Calculated properties

Al3PAsSb (Imm2), (010) surface, 6.2 Å film | PBE+D3(BJ) (remark: doubtful: it includes the strain energy of another functional's geometry) | surface energy 0.95 J/m²
titanium orthosilicate (Cmmm, orthorhombic), (100)-oriented surface, 12.5 Å thick | rigid-ion Morse (force field) | surface energy 1.93 J/m²
Al₃As₂Bi (I-4m2, tetragonal), (100)-oriented surface, 8.3 Å thick | RPBE (remark: doubtful: it includes the strain energy of another functional's geometry) | surface energy 0.45 J/m²
L10 NiFe (P4/mmm), neutral Ni vacancy, 32-atom cell | HSE06 | net spin moment of the cell 57.97 μB | largest spin moment on one atom 3.214 μB
calcium disilicide, slab model of the (11-20) surface, ~10 Å thick, outermost Ca replaced by Sr | PBE | work function 3.45 eV
carbon, 2D sheet, +2% in-plane biaxial strain | HSE06 (remark: doubtful) | work function 4.44 eV
TiCoGe₂Si₂ (R3m, rhombohedral), neutral vacancy on the Si sublattice (10-fold site), 24 atoms per supercell | MS2 | density of states within about 0.4 eV of the Fermi level 0.406 states/eV per atom
NbSiC₂ (R3m, rhombohedral) | PBEsol | density of states within about 0.2 eV of the Fermi level 0.461 states/eV per atom | mean Fermi velocity 3.404 10⁵ m/s
aluminium oxide (R-3, rhombohedral), (11-20)-oriented surface, 4.8 Å thick | PBE0@PBE | theoretical smallest direct gap 6.057 eV [lab value: bulk Al2O3 (sapphire, R-3c): band gap 9.0 eV]
HfO2 (P42/nmc), (100) surface, 10.7 Å film | revPBE | ionization potential 5.53 eV
MoSSe, P-on-S substitution in a sheet, 25% P-doped | r2SCAN | work function 5.79 eV
Pb₂SnS₂Se (Cm, monoclinic) | PBE | energy of formation -0.50 eV per atom
aluminium nitride, 2D sheet | PBEsol | ionization potential 5.42 eV
tungsten hemiboride (I4/mcm, tetragonal), (101)-oriented surface, 7.2 Å thick | r2SCAN | density of states within about 0.2 eV of the Fermi level 0.498 states/eV per atom
strontium titanium oxide (P4mm, tetragonal), Sc-on-Ti substitution, 12.5% Sc-doped | LDA (remark: doubtful: the cells may differ in a second way, such as a distortion that only some of them made, so their differences needn't come from the stated change) | lattice constant a 3.873 Å | lattice constant c 3.890 Å | mean distance from the doped site to its 6 nearest neighbours 2.020 Å | change in volume per atom 1.612 %
Fe₂OSe (Cmmm, orthorhombic), Br-on-O substitution, 1 out of 8 | PBEsol | lattice constant a 5.658 Å | lattice constant b 5.597 Å | lattice constant c 3.460 Å | mean distance from the doped site to its 4 nearest neighbours 2.357 Å | change in volume per atom 3.937 %
β-nickel monosulfide | r2SCAN | volume 13.6 Å³ per atom [lab value: volume 14.02 Å³/atom (diffraction)]
Ti₂Nb₂C₃N (I4/mmm, tetragonal) | PBEsol (remark: doubtful: it includes the strain energy of another functional's geometry) | energy of formation -1.12 eV per atom
β-moly disilicide (P6₂22, hexagonal) | PET-MAD-S 1.6 (machine-learned potential) | volume 13.2 Å³ per atom [lab value: MoSi2 (I4/mmm): volume 13.42 Å³/atom (diffraction)]
NiTeSe (P3m1), neutral Se-on-Te antisite, 27-atom cell, from the pure elements | PET-OMat-S (machine-learned potential) | defect formation energy -0.06 eV
YLu₃Ni₄Sb₄ (P-43m, cubic) | PBEsol | volume 19.9 Å³ per atom
Hg3Li (P63/mmc), (0001) surface, 9.6 Å film | r2SCAN | work function 3.85 eV
In₅Bi (R-3m, rhombohedral), neutral vacancy on the In sublattice (10-fold site), 24 atoms per supercell | vdW-DF-cx | density of states within about 0.4 eV of the Fermi level 0.439 states/eV per atom
β-SrSi2 (I41/amd), (110) surface, 6.3 Å film | PBE+D3 (remark: doubtful: it includes the strain energy of another functional's geometry) | surface energy 0.88 J/m²
Ti₂WMoSi₄ (Pmm2, orthorhombic), (001) biaxial strain ε∥ = +1.5%, ordered-cell indexing | PBEsol | lattice constant a 3.095 Å | lattice constant b 8.126 Å | lattice constant c 4.619 Å
AlBNP (P3m1, trigonal), (11-20)-oriented surface, 7.9 Å thick | HSE06@PBE | theoretical smallest direct gap 2.491 eV
InAlPSb (R3m, rhombohedral), (11-20)-oriented surface, 8.4 Å thick | PBEsol | ionization potential 4.97 eV
MnNi₂Pd₃Ge₃ (Amm2, orthorhombic) | PBEsol | density of states within about 0.4 eV of the Fermi level 0.387 states/eV per atom | spin polarisation near the Fermi level -27.36 % | largest spin moment on one atom 3.568 μB | energy of mixing from MnPdGe and NiPdGe in the P-62m structure 14.68 meV/atom
CuBi (P6₃/mmc, hexagonal), (10-10)-oriented surface, 15.0 Å thick | PBEsol | mean distance to the nearest neighbour 2.635 Å | distance between the film's outermost nuclei 13.62 Å | shortest distance between two atoms 2.486 Å
TaSiC2 (P3m1) | RPBE | density of states within about 0.4 eV of the Fermi level 0.253 states/eV per atom
Pb2SSe (R-3m), neutral Pb vacancy, 28-atom cell, from the pure elements | PBE (remark: doubtful) | defect formation energy 1.97 eV
MgZn4S5 (Imm2), (100) surface, 3.8 Å film | HSE06@PBE | theoretical band gap 4.14 eV